compound & symmetry & system & lab value & theory & remark & top optical phonon [cm⁻¹] \\
\hline
Mn$_2$Fe$_3$Co$_2$ & I4mm & - & - & MEAM (force field) & without LO-TO splitting & 260 \\
LiTlO & Pmmn & - & - & GGA-PBEsol & without LO-TO splitting & 604 \\
Ti$_6$C$_5$Se & C2/m & - & - & SevenNet-0 (machine-learned potential) & without LO-TO splitting & 636 \\
Cd₄SSeTe₂ & P4̄m2 & - & - & SevenNet-l3i5 (machine-learned potential) & without LO-TO splitting & 220 \\
CdAuSb & P6$_3$mc & - & - & GGA-PBEsol & without LO-TO splitting & 126 \\
LaAuPb & P6$_3$mc & +1.5% shear strain between [1-100] and [0001] & - & GGA-PBEsol & without LO-TO splitting & 137 \\
Mg4Au3In & R-3m & - & - & GGA-PBEsol & without LO-TO splitting & 247 \\
rhombohedral S & R-3 & at 1 GPa & S (R-3) at ambient pressure: highest zone-centre phonon 471 cm⁻¹ (183 K, Raman) & PET-OMAD-S+D3(BJ) (machine-learned potential) & without LO-TO splitting & 444 \\
La$_2$CoLiC & P4/mmm & - & - & HSE & without LO-TO splitting & 663 \\
TaCo$_4$Cu & F-43m & - & - & EAM (force field) & without LO-TO splitting & 457 \\
FeCo$_4$Sn & C2/m & - & - & MACE-MPA-0 (machine-learned potential) & without LO-TO splitting & 222 \\
Ca$_6$AlGaO$_2$ & Fm-3m & - & - & PET-OMat-S (machine-learned potential) & without LO-TO splitting & 326 \\